Calculated properties

formula	symmetry	system	expt.	theory	remark	result
cadmium mercury zinc selenide CdHg3Zn2Se6	No. 156	-	-	r2SCAN meta-GGA	doubtful: the gap is so narrow that the bands may be crossed or inverted	calculated energy gap 0.11 eV
MgIn2S4 (magnesium indium sulfide)	No. 111	-	-	PET-MAD-S 1.6 (machine-learned potential)	-	ΔEf -1.03 eV atom⁻¹
Pb2CdSTe2	No. 164	-	-	PET-OMat-S (machine-learned potential)	-	lowest optical-branch frequency at the BZ center (negative for an imaginary mode) 37.31 cm^-1
NiCoS2	P-4m2	-	-	DFT-LDA	not the ground state	DOS within ~0.2 eV of EF 1.267 states/eV per atom; mean Fermi velocity ⟨vF⟩ 2.520 10⁵ m/s; DOS spin polarization near EF -4.93 %; largest atomic spin magnetic moment 0.403 μ_B
titanium gallium antimonide TiGaSb	No. 129	-	-	DFT (PBEsol)	-	volume 18.7 Å³ per atom
indium aluminum phosphide In4AlP5	No. 82	-	Al0.2In0.8P (P63mc): band gap 1.8 eV (nanostructure, 300 K, broad cathodoluminescence peak assigned to the shell)	DD-r2SCANH	-	calculated minimum vertical band gap 2.066 eV
YTiPt	P4/nmm	-	-	DFT (PBEsol)	-	ΔEf -0.82 eV atom⁻¹
tantalum cobalt germanide TaCoGe	No. 129	-0.75% uniaxial deformation along [001]	-	r2SCAN-L	-	DOS within ~0.2 eV of EF 0.402 states/eV per atom
Ti3Si4C7	R3m	+2% biaxial strain in the (10-10) plane	-	DFT (PBEsol)	-	volume 11.7 Å³ per atom
zirconium niobium titanium nitride Zr3Nb2TiN6	No. 156	-	-	r2SCAN meta-GGA	-	ΔEf -1.64 eV atom⁻¹
potassium hafnium fluoride KHfF5	No. 71	-	-	HSEsol	-	calculated minimum vertical band gap 8.856 eV
BaCrNiAs2	I-4m2	+2.4% biaxial strain in the (100) plane	-	r2SCAN meta-GGA	doubtful	volume 21.8 Å³ per atom
alpha-tantalum metal	-	-1% uniaxial deformation along [001]	unstrained Ta (bcc, Im-3m): resistivity 12.4 μΩ cm (293 K)	DFT (PBEsol)	-	electron-phonon resistivity at 300 K 12.5 μΩ cm
sodium scandium indium bromide Na2ScInBr6	No. 146	-	-	PET-MAD-S 1.6 (machine-learned potential)	-	B0 17 GPa
InPbS3	P-31m	-	-	rVV10	-	DOS within ~0.2 eV of EF 0.085 states/eV per atom; G_VRH 10.41 GPa; modulus of elasticity (Hill average) 27.75 GPa; second-order elastic constant C11 67.81 GPa; second-order elastic constant C12 26.69 GPa; second-order elastic constant C13 14.26 GPa
intermetallic Y2ScPt6Pd3	No. 12	-	-	BEEF-vdW	-	ΔEf -0.96 eV atom⁻¹